Benchmark for K3ErSi2O7 (P63/mcm)

### Volume
| source | value | notes |
|---|---|---|
| DFT (r2SCAN) | 15.24 Å³/atom | calculated |
| measured | 15.31 Å³/atom | diffraction |